formula	space group	case	functional	remark	result	measured
aluminum nitride AlN	F-43m	neutral vacant aluminum site, calculated in a cell of 32 atoms	PBEsol	-	mean outward NN displacement Δr around the defect 0.205 Å; largest host-atom relaxation distance 0.205 Å	-
cubic SrTiO3	-	lanthanum atom occupying a strontium lattice site, x_La = 25%	LDA	doubtful	net magnetic moment of the simulation cell (spin only) 0.003 μB; maximum local spin moment 0.000 μB	-
tantalum niobium nitride Ta2NbN3	P-62m	(10-10) surface plane, d_slab = 18.0 Å	PBE	-	DOS within ~0.2 eV of E_F 0.301 states/eV per atom	-
cuprite (Cu2O)	-	(111) surface plane, d_slab = 9.8 Å	PBEsol	-	VBM depth below vacuum 4.85 eV	ionisation energy = 5.78 eV ((111) face, 90 K, 6 eV laser photoemission)
NbSn2S4Se2	Cm	sheet, 1 ML	PET-MAD-S 1.6 (machine-learned potential)	doubtful: it includes the strain energy of another functional's geometry	E_form -0.62 eV per atom	-
PbCdI4	P3m1	neutral I vacancy (site 1 of 4), 24-atom cell	revPBE+D3(BJ)	-	net magnetic moment of the simulation cell (spin only) 1 μB; maximum local spin moment 0.232 μB	-
MoAl5	P6322	Ga substituting for Al (site 2 of 3), 1 in 30	LDA	-	DOS within ~0.4 eV of E_F 0.203 states/eV per atom	-
In4Se3S	P3m1	Zn substituting for In (site 2 of 4), 1 in 16	PBE+D3(BJ)	-	lattice constant a 4.006 Å; c-axis length 16.14 Å; average of the 4 shortest interatomic distances from the doping site 2.516 Å; relative change in mean atomic volume -1.723 %	-
BaHg2Si2Se7	Pc	neutral selenium-on-silicon antisite (site 2 of 2), relative to the pure elements, supercell of 24 atoms	PBEsol	-	ΔE_f 2.02 eV	-
titanium tantalum silicide TiTaSi2	Immm	-	MACE-MPA-0 (machine-learned potential)	-	K_0 165 GPa	-
t-ZrO2	-	(100) surface plane, d_slab = 9.0 Å	LDA	-	VBM depth below vacuum 5.47 eV	-
indium aluminum sulfide InAlS3	Cm	-	PET-OMat-S+D3(BJ) (machine-learned potential)	-	E_form -0.87 eV per atom	-
rock-salt TiC	Fm-3m	(001) surface, 13.0 Å film	LDA (VWN)	doubtful: it includes the strain energy of another functional's geometry	surface energy σ 2.11 J/m^2	TiC (Fm-3m): mean surface energy = 1.19 J/m² (polycrystal)
alpha-SnSe	Pnma	sheet, 1 layer	HSE06@PBE	-	VBM depth below vacuum 4.52 eV	SnSe (orthorhombic (GeS-type, Pnma)): ionisation energy = 4.92 eV ((100) face, XPS secondary cut-off)
In2PSb	P3m1	(11-20) surface, 8.9 Å film	LDA	-	electron affinity (EA) 4.27 eV	-
Hf2GeSiO8	I-4m2	nitrogen atom occupying an oxygen lattice site (next to 1 Si), x_N = 3.12%	vdW-DF	-	net magnetic moment of the simulation cell (spin only) 1 μB; maximum local spin moment 0.805 μB	-
MoSSe	P-6m2	P substituting for Se, under +2% of biaxial strain in the (0001) plane, 1 in 8	rev-vdW-DF2	-	energy of substitution 1.24 eV	-
R-Nb2O5	C2/m	(110) surface plane, d_slab = 11.0 Å	r2SCAN	-	mean nearest-neighbor separation 1.840 Å; slab thickness between the outermost nuclei 9.545 Å; minimum distance between any two atoms 1.777 Å	-
MgCd3SSe3	R3m	(11-20) surface, 4.2 Å film	RPBE	doubtful: it includes the strain energy of another functional's geometry	surface energy σ 0.21 J/m^2	-
Sc4O3Se2S	C2	(100) surface plane, d_slab = 13.2 Å	PBE	doubtful: the cells may differ in a second way, such as a distortion that only some of them made, so their differences needn't come from the stated change	surface energy σ -0.14 J/m^2	-
intermetallic ThAl2	Fd-3m	germanium atom occupying an aluminum lattice site, on 1 of 16 sublattice sites	LDA	doubtful: it includes the strain energy of another functional's geometry	energy of substitution -0.18 eV	-
CsRbBrI	I4/mmm	-	PET-OMat-S (machine-learned potential)	-	K_0 11 GPa	-
Tl4H3F	-	sheet	PET-MAD-S 1.6 (machine-learned potential)	doubtful: the cell and its end members may not have kept one structure	mixing energy relative to isostructural TlF and TlH sheets 7.397 meV per atom	-
scandium indium aluminum nitride Sc3InAlN5	Cm	(010) surface plane, d_slab = 4.5 Å	PBEsol	-	electron affinity (EA) 2.30 eV	-